We ran SevenNet-l3i5+D3(BJ) (machine-learned potential) on monoclinic In4AlGaSe3S3 (Cm, No. 8) (remark: doubtful: it relaxed to a cell whose proportions differ from the given one's by over 8%) and found that its volume is 22.7 Å³/atom.

When tetragonal PbCu2 (I4/mmm, No. 139) is calculated with r²SCAN, the volume is 17.4 Å³/atom.

We ran PET-OMAD-S (machine-learned potential) on VCoSi (Pnma) and found that its volume is 11.7 Å³/atom. Measurements on VCoSi (Pnma) find a volume of 12.23 Å³/atom (293 K, diffraction).

When cubic KLaZrNbO6 (F-43m, No. 216) (at 2.5 gigapascals) is calculated with vdW-DF-C09, the volume is 13.3 Å³/atom.

When rhombohedral BaSc2TiO6 (R32, No. 155) is calculated with PBE, the volume is 13.5 Å³/atom.

We ran PBEsol on monoclinic LaYTa2O8 (P2, No. 3) and found that its volume is 12.8 Å³/atom.

We ran PBEsol on elpasolite Rb2NaFeF6 and found that its volume is 15.0 Å³/atom. In the lab, it shows a volume of 15.15 Å³/atom (293 K, diffraction).

We ran PBEsol on orthorhombic ordered MnGa0.75Al0.25 (Pmmm, No. 47) and found that its volume is 12.8 Å³/atom.

When L12 PdPt3 is calculated with PBEsol, the volume is 14.9 Å³/atom.

When TaTi3Si4 (Pmmm) is calculated with PET-MAD-S 1.6 (machine-learned potential), the volume is 14.8 Å³/atom.

We ran LDA on AgNO3 (R3m) and found that its volume is 11.1 Å³/atom. In experiments on AgNO3 (Pbca), the volume is 12.97 Å³/atom (diffraction).

When HfTiGe2 (Pmma) (-1.2% uniaxial strain along [001]) is calculated with PBE, the volume is 17.8 Å³/atom.